When CdHgS2 [R3m] is calculated with HSE06@PBE, the calculated electronic band gap is 1.08 eV. When HfSnS4 [C2/m] is calculated with PBE+D3(BJ), the volume per atom is 22.2 Å³ per atom. When GdErV2O8 [I-4m2] is calculated with DFT (PBE), the density of states N(E) averaged over approximately EF ± 0.4 eV is 0.376 states/eV per atom, the spin polarization near the Fermi level is -99.92 %, the maximum atom-resolved spin moment is 6.822 Bohr magnetons and the ΔH_mix relative to ErVO4 (I41/amd) and GdVO4 (I41/amd) is 2.255 meV/atom. When a (100)-oriented GeO2 surface [P4_32_12] (d_slab = 10.0 Å) is calculated with PW91, the calculated lowest direct bandgap is 3.120 eV. In experiments on bulk GeO2 (rutile, P42/mnm), the band gap is 4.6 eV. We ran vdW-DF-cx on a neutral Ti antisite on the vanadium site (Ti_V) in TiVGe4 [F222] (supercell of 36 atoms) and found that its density of states N(E) averaged over approximately EF ± 0.4 eV is 0.436 states/eV per atom. We ran WC on the (11-20) surface of Pb3C2Ge [P3m1] (3.9 Å film) and found that its density of states N(E) averaged over approximately EF ± 0.2 eV is 0.300 states/eV per atom. We ran PBE0 on K2MgH4 [I4/mmm] (biaxially strained by +3.6% in the (001) plane) and found that its calculated width of the largest electronic gap close to EF is 5.177 eV and its calculated energy gap between occupied and unoccupied states is 5.177 eV. When a neutral Te antisite on the Hg site (TeHg) in HgZn2SeTe2 [P3m1] (24-site supercell, all Δμ = 0 relative to the elemental phases) is calculated with DFT (PBE) (remark: doubtful: it includes the strain energy of another functional's geometry), the defect formation enthalpy ΔHf is 2.05 eV. We ran MS2 on OsFe2NiB4 [Pm] (remark: doubtful: it includes the strain energy of another functional's geometry) and found that its ΔH_mix relative to OsFe3B4 (Pm) and OsNi3B4 (Pm) is -19.72 meV/atom. When the (010) surface of TiMoAl6 [C2/m] (3.8 Å film) is calculated with EAM (force field), the surface energy γ is 1.13 J/m^2. When P at the N position (PN) in zinc-blende GaN (1 out of 16) is calculated with DFT (PBEsol), the a-axis lattice constant is 4.555 Å, the average nearest-neighbor distance at the 4-coordinate dopant site is 2.215 Å and the relative change in volume per atom is 3.930 %. We ran DFT (PBE) on an atomically thin sheet of SnS2 and found that its CBM depth below vacuum is 5.13 eV. When a (001)-oriented HfZrO4 surface [P2_1/c] (d_slab = 10.8 Å) is calculated with SCAN, the CBM depth below vacuum is 2.82 eV. We ran DFT (PBEsol) on Ag3AsO4 [P-43n] and found that its volume per atom is 14.1 Å³ per atom. Measurements on it find a volume of 14.31 Å³/atom (diffraction). When an atomically thin sheet of WSeS [C2/m] (layer count 4) is calculated with DFT-LDA, the E_vac − E_VBM is 5.20 eV. We ran DFT (PBE) on a (100)-oriented GeTiO4 surface [P-42_1m] (d_slab = 6.8 Å) and found that its surface energy γ is 0.66 J/m^2.